## trigonal Sc$_{2}$Ge$_{2}$Te$_{5}$ (P3m1), P3m1 configuration, 29% heteroatomic pairs
rev-vdW-DF2 results
density: 5.711 g/cm³
mean distance to the nearest neighbour: 2.865 Å
lattice constant a: 4.093 Å
lattice constant c: 35.00 Å

## hexagonal CaHfAu$_{10}$ (P6/mmm)
PBEsol results
formation energy: -0.2 eV/atom

## rhombohedral vanadium pentoxide (V$_{2}$O$_{5}$) (R$\bar{3}$m)
r²SCAN+SOC results
remark: doubtful: it relaxed to a cell whose proportions differ from the given one's by over 8%
volume: 16 Å³/atom
expt.: V2O5 (Pmmn): volume = 12.80 Å³/atom (292 K, diffraction)

## SnGeSe2 (P4/mmm)
PBE results
formation energy: -0.3 eV/atom

## orthorhombic ordered Nb$_{0.5}$Ta$_{0.5}$Si$_{2}$ (Pmma)
r²SCAN results
density of states within about 0.4 eV of the Fermi level: 0.351 states/eV per atom

## rhombohedral PtIrCu$_{2}$ (R3m)
PBEsol results
formation energy: 0.0 eV/atom

## rock-salt SiC (Fm-3m)
PBEsol results
density of states within about 0.2 eV of the Fermi level: 0.148 states/eV per atom

## trigonal Te (P3121), +1.5% uniaxial strain along [1-100]
r²SCAN+D3(BJ) results
energy relative to the unstrained cell: 0.218 meV/atom
uniaxial stress, positive in tension: 0.273 GPa

## hexagonal YZn$_{5}$ (P6/mmm)
LDA results
density of states within about 0.2 eV of the Fermi level: 0.309 states/eV per atom

## hexagonal ordered Ta$_{0.5}$Nb$_{0.5}$N (P$\bar{6}$m2)
PET-OMat-S (machine-learned potential) results
formation energy: -1.1 eV/atom

## rhombohedral Zn$_{2}$HfSnO$_{6}$ (R3)
MACE-MPA-0+D3(BJ) (machine-learned potential) results
lowest optical phonon at the zone centre (negative if imaginary): 49.10 cm⁻¹

## hexagonal Pd$_{3}$Ni$_{3}$GeSi$_{2}$ (P$\bar{6}$), ε$_{biax}$ = +2.4% in the (0001) plane
PBEsol results
volume: 13 Å³/atom